Calculated properties

Calculations on CoRhAs2 in Pmn21 with HSE06 yield a volume per atom of 14.1 Å³/atom.
Calculations on Sr3Rh7Cu2 in R-3m (at 2.5 GPa) with r²SCAN yield a volume per atom of 17.4 Å³/atom.
Calculations on Ni7Pd2 in P-31m with PET-OMat-S (machine-learned potential) yield a volume per atom of 11.9 Å³/atom.
With r2SCAN+D3(BJ), we obtain for C18H10Br2N2O4 in P21/c (at 1 GPa) a volume per atom of 10.4 Å³/atom. Experimentally, C18H10Br2N2O4 (P21/c) at ambient pressure has a volume of 11.17 Å³/atom (298 K, diffraction).